With DFT-PBEsol, we obtain for Li16TaNbP8O in R3 (ε_biax = +0.5% in the (0001) plane) an electron band mass of 0.62 mₑ.
With WC, we obtain for an atomically thin sheet of ReMoTe4 an electronic DOS in a window of about ±0.2 eV centered on the Fermi energy of 0.370 states/eV per atom.
Calculations on Al4PAsSb2 in Cm (ε_biax = +2% in the (100) plane) with DFT-PBEsol (remark: without LO-TO splitting) yield a maximum zone-center phonon frequency (no LO-TO splitting) of 401 cm-1.
As measured, CsHgCl3 (Pm-3m) has a volume of 32.20 Å³/atom (diffraction). Calculations on cubic perovskite CsHgCl3 with DFT-PBE yield an atomic volume of 32 Å^3/atom.
Calculations on ordered NbAs0.5P0.5 in Imm2 (+1.6% equibiaxial strain in (001), other strain components zero) with MACE-MPA-0 (machine-learned potential) yield a strain energy Es of 11.48 meV/atom and an average in-plane normal stress (+ tensile, − compressive) of 6.543 GPa.
Calculations on a sheet of ZnSeO4 with DFT-PBEsol yield a calculated lowest direct band-gap energy E_dir of 2.081 eV.
With DFT-r2SCAN, we obtain for TiMo6 in Fmmm (ε_biax = -2.4% in the (010) plane) a calculated VBM–CBM gap of 0.0 eV.
Experiment gives In (I4/mmm) a band gap of 0 eV (a metal, no gap). Calculations on In in Im-3m with PBE+D3(BJ)+SOC yield a calculated VBM–CBM gap of 0.0 eV.
Calculations on ordered Mg0.5Zn0.5Te in Cm with DFT-PBEsol yield a heat of formation of -0.6 eV atom⁻¹.
Calculations on InGa2Al3N6 in Cm (+1.2% biaxial strain in the (010) plane) with DFT-PBE yield a longest Ga bond length in the first coordination shell of 2.064 Å and an εzz (z normal to the (010) plane) of -0.695 %.
Calculations on cubic perovskite SrSnO3 with DFT-PBE yield a bulk elastic modulus of 144 GPa.
With DFT-PBEsol, we obtain for Ni3Ag3Sn2 in Amm2 an atomic volume of 15 Å^3/atom.
Calculations on ordered LaSb0.25As0.75 in Pm-3m with AM05 (remark: doubtful) yield a G_Hill of 27.04 GPa, a Hill-averaged Young's modulus of 70.80 GPa, a C11 of 136.9 GPa, a C12 of 24.35 GPa, a C44 of 15.75 GPa and a ν_VRH of 0.309.
With MACE-MPA-0 (machine-learned potential), we obtain for ZrGeSi2O8 in P3 (remark: without LO-TO splitting) a maximum zone-center phonon frequency (no LO-TO splitting) of 1066 cm-1.
Calculations on ZrTa2C3 in P21/m with DFT (LDA) yield an electronic DOS in a window of about ±0.4 eV centered on the Fermi energy of 0.292 states/eV per atom.
With PBE+D3(BJ), we obtain for FeZnAsCl in Cm (ε_biax = +2.4% in the (001) plane) a maximum spin magnetic moment on a single atom of 3.186 μ_B, a strain energy Es of 4.865 meV/atom and an average in-plane normal stress (+ tensile, − compressive) of 1.530 GPa.
Calculations on Ba2SnTiO6 in P4/mmm (ε_biax = +1% in the (110) plane) with DFT-PBE (remark: doubtful) yield a harmonic average of the effective mass of holes over crystal directions of 1.177 mₑ.
With DFT-r2SCAN, we obtain for cubic CoSe2 in Pa-3 (+1% uniaxial strain along [111]) an electronic DOS in a window of about ±0.4 eV centered on the Fermi energy of 0.715 states/eV per atom.
In experiments on unstrained WSe2 (P63/mmc), the band gap is 1.2 eV (indirect). With B3PW91, we obtain for 2H-WSe2 in P63/mmc (uniaxial strain ε = -1.6% along [1-100]) a calculated VBM–CBM gap of 1.8 eV.
When ScN (Fm-3m) is measured, the volume is 10.94 Å³/atom (diffraction). With revTPSS, we obtain for rock-salt ScN in Fm-3m an atomic volume of 11 Å^3/atom.
With DFT-PBEsol, we obtain for Pd4Ni3 in R-3m (+3% biaxial strain in the (0001) plane) a calculated VBM–CBM gap of 0.0 eV.
Calculations on La2AlRuO6 in P4/mmm (at 1.5 gigapascals) with DFT (LDA) yield a relative change in volume ΔV/V0 of -0.646 %.
With DFT-PBE, we obtain for an atomically thin sheet of ordered ZrSe1.5S1.5 (biaxial strain ε∥ = -1%) (remark: doubtful) an electron affinity χ of 4.8 eV.
Experimentally, HfO2 (phase not stated) has a band gap of 6.0 eV (gate dielectric). With GW (G0W0@PBE), we obtain for HfO2 in P42/nmc (at 3 gigapascals) a calculated VBM–CBM gap of 6.3 eV.
Experimentally, AgBr (Fm-3m) has a highest zone-centre phonon of 85 cm⁻¹ (25 K, far-infrared reflection). Calculations on wurtzite AgBr with DFT-PBEsol (remark: without LO-TO splitting) yield a maximum zone-center phonon frequency (no LO-TO splitting) of 146 cm-1.
Calculations on InCu7O4 in P2/m with DFT-PBE (remark: doubtful) yield a heat of formation of -0.4 eV atom⁻¹.
With DFT-PBE, we obtain for TaNb2WC4 in Pmm2 (+3% biaxial strain in the (001) plane) an electronic DOS in a window of about ±0.2 eV centered on the Fermi energy of 0.682 states/eV per atom.
Calculations on Hf2ZrSe3Te3 in Cm (+1% uniaxial strain along [010]) with PBE+D3(BJ) yield an electronic DOS in a window of about ±0.2 eV centered on the Fermi energy of 0.204 states/eV per atom, a strain energy Es of 0.592 meV/atom and a σ_uniaxial (tensile > 0) of 0.730 GPa.
Calculations on BaNi2As2 in C2/m (ε_biax = +1.6% in the (001) plane) with DFT-PBEsol yield a longest Ni bond length in the first coordination shell of 2.363 Å and an εzz (z normal to the (001) plane) of -1.149 %.
Calculations on CuAu-ordered Ga2PAs in P-4m2 with DFT-PBE yield an atomic volume of 22 Å^3/atom.
As measured, InSb (F-43m) has a volume of 33.98 Å³/atom (diffraction). With PBE+D3(BJ), we obtain for wurtzite InSb an atomic volume of 35 Å^3/atom.
Calculations on L12 Cu3Ag in Pm-3m (+2% equibiaxial strain in (001), other strain components zero) with EAM (force field) yield a strain energy Es of 9.591 meV/atom and an average in-plane normal stress (+ tensile, − compressive) of 5.480 GPa.